crystal & symmetry & case & functional & remark & result & observed \\
\hline
GaAl$_{4}$Se$_{7}$ & Pmn2$_{1}$ & - & OFR2 & doubtful: the average over energy may be far from the value at the Fermi level itself, and can even change the other way & density of states within about 0.4 eV of the Fermi level 0.230 states/eV per atom & - \\
SrZnSbF & P4/nmm & neutral F vacancy, 32-atom cell & PBEsol & doubtful: the moment doesn't fit the electron count, so bands are partly filled on this k-mesh & net spin moment of the cell 0.778 μB; largest spin moment on one atom 0.028 μB & - \\
Ba$_{2}$CdSe$_{3}$ & Pnma & Cd-site Bi, 1 in 8 & LDA & - & theoretical widest gap near the Fermi level 1.436 eV; theoretical gap between filled and empty levels 0.000 eV & - \\
Mg3N2 & R-3c & (11-20) surface, 10.8 Å film & LDA & - & electron affinity 2.1 eV & - \\
Y$_{3}$Au$_{2}$Zn & - & (110) slab, about 13 Å thick, with Ag for the outermost Au & HSE06 & - & theoretical band gap 0.0 eV & - \\
Ni$_{2}$PtF$_{8}$(001) & C2/m & 4.2 Å film & HSE06 & not the ground state & surface energy 0.2 J/m2 & - \\
ScSbSe$_{2}$Te & Cm & nanosheet, 3 layers & rVV10 & doubtful & work function 4.7 eV & - \\
La$_{2}$PtPd$_{2}$ & Immm & - & LDA & doubtful: it includes the strain energy of another functional's geometry & formation energy -0.8 eV/atom & - \\
SrNiSi & P2$_{1}$3 & - & PBEsol & without LO-TO splitting & highest zone-center phonon 370 cm-1 & - \\
Ru$_{5}$Pt & P-62m & neutral Ru vacancy (next to 2 Pt and 10 Ru), 36-atom cell & r2SCAN & - & density of states within about 0.4 eV of the Fermi level 0.919 states/eV per atom & - \\
BaMg$_{2}$P$_{2}$O$_{8}$(10-11) & P-3 & 4.0 Å film & HISS & - & electron affinity 1.6 eV & - \\
VTa$_{3}$NbC$_{5}$ & R3m & Ta-site Mo (site 3 of 3), 11.1% Mo & PBEsol & - & density of states within about 0.4 eV of the Fermi level 0.400 states/eV per atom & - \\
Nb6WIr & Amm2 & - & PET-OMat-S (machine-learned potential) & - & shear modulus (Hill average) 61.22 GPa; Young's modulus (Hill average) 167.4 GPa; Poisson's ratio (Hill average) 0.367 & - \\
MgVO$_{3}$ & Cmcm & Mg-site Al, 1 in 6 & PBEsol & doubtful: the moment doesn't fit the electron count, so bands are partly filled on this k-mesh & net spin moment of the cell 6.85 μB; largest spin moment on one atom 1.069 μB & - \\
CdHg$_{3}$SeTe$_{3}$ & Amm2 & neutral Se vacancy, 32-atom cell & HSEsol+SOC & - & theoretical widest gap near the Fermi level 0.390 eV; theoretical gap between filled and empty levels 0.390 eV & - \\
SrCeN$_{2}$ & R-3m & - & PBEsol & - & volume 17 Å³/atom & volume 17.00 Å³/atom (diffraction) \\